Within DFT-r2SCAN, tetragonal iron germanium sulfide (I-42m) is found to have a computed bandgap energy of 0.48 eV. As measured, Fe2GeS4 (Pnma) has a band gap of 1.36 eV (direct).
Within DFT-r2SCAN, Li2NbMoO4 (P-6m2) is found to have an E_f of -2.24 eV atom⁻¹.
hexagonal Ag3Mg4 (P6_3/m) was studied in DFT-r2SCAN, where its ρ_calc equals 5.31 g/cm³, its decomposition energy (negative if stable) equals 52 meV per atom, its crystal binding energy relative to isolated atoms equals 2.34 eV atom⁻¹ and its N(E_F) equals 0.33 per eV per atom.
Within r2SCAN linear response, Monte Carlo, BaCoS2 (I-42d) is found to have a Néel temperature from linear-response theory of 238 K. As measured, BaCoS2 (P4/nmm) has a Néel temperature of 290 K (roughly, from the peak in specific heat, on a powder).